Computed values

We ran PBEsol on Hf₂Ta₂NbC₅ in R3̄m (+2% equibiaxial strain in (0001)) and found that its density of states within about 0.2 eV of the Fermi energy is 0.262 states/eV per atom, its energy difference ΔE with respect to the unstrained lattice is 16.39 meV atom⁻¹ and its mean in-plane stress σ_∥ (positive = tensile) is 11.41 GPa.
We ran PBEsol on KNdTe2 in R-3m and found that its atomic volume is 36.3 A^3/atom. As measured, it has a volume of 36.97 Å³/atom (diffraction).
When Lu₂CH₂ in I4̄m2 (same cell size and shape as Y₂CH₂) is calculated with rev-vdW-DF2, the electron effective mass m* is 1.55 m_0.
We ran MACE-MPA-0+D3(BJ) (machine-learned potential) on 1T-hafnium(IV) selenide in P3̄m1 ([112̄0], [0001] shear strain component = +3.6%) and found that its energy difference ΔE with respect to the unstrained lattice is 1.300 meV atom⁻¹ and its shear stress is 0.487 GPa.
When NaCuSe in P4/nmm (+2.4% uniaxial deformation along [110]) is calculated with PBEsol, the energy difference ΔE with respect to the unstrained lattice is 1.183 meV atom⁻¹.
When Sc₂GaAl₃N₆ in Cm is calculated with PET-OMAD-S+D3(BJ) (machine-learned potential) (remark: without LO-TO splitting), the maximum zone-center phonon frequency (no LO-TO splitting) is 756 cm⁻¹.
We ran LDA on InGaN₂ in P3m1 and found that its harmonic mean of the directional hole effective masses is 0.199 m_0.
When ScTe (scandium monotelluride) in P6₃/mmc (+2% uniaxial deformation along [0001]) is calculated with AM05 (remark: doubtful: the average over energy may be far from the value at the Fermi level itself, and can even change the other way), the density of states within about 0.2 eV of the Fermi energy is 0.588 states/eV per atom.
When CoPtNi in P3m1 is calculated with MACE-MPA-0 (machine-learned potential) (remark: without LO-TO splitting), the maximum zone-center phonon frequency (no LO-TO splitting) is 248 cm⁻¹.
When ZnGePAs in R3m (+1% biaxial strain in the (0001) plane) is calculated with PBE, the lattice parameter along the a axis is 4.031 Å, the c is 19.26 Å, the ρ is 4.484 g/cm^3, the mean NN distance is 2.417 Å, the minimum first-shell coordination distance d_min of As is 2.414 Å and the longest As bond length in the first coordination shell is 2.416 Å.
When V₂H (divanadium hydride) in C222 is calculated with LAK, the density of states within about 0.2 eV of the Fermi energy is 0.627 states/eV per atom and the avg. Fermi velocity v_F is 3.535 10⁵ m/s.
We ran PBE+D3(BJ) on rock-salt lithium bromide and found that its ν_H is 0.205, its polycrystalline longitudinal sound velocity is 4.191 km/s, its speed of sound (shear waves, polycrystal) is 2.554 km/s and its θ_D^el is 310.5 K. In experiments on LiBr (Fm-3m), the Poisson's ratio is 0.253 (rock salt, 295 K, Hill average of single-crystal elastic constants, ultrasonic pulse), the longitudinal speed of sound is 3.622 km/s (NaCl structure, polycrystal, derived from elastic constants and density, VRH average), the transverse speed of sound is 2.072 km/s (isotropic speed) and the Debye temperature is 249 K (NaCl structure, 298 K, from elastic constants).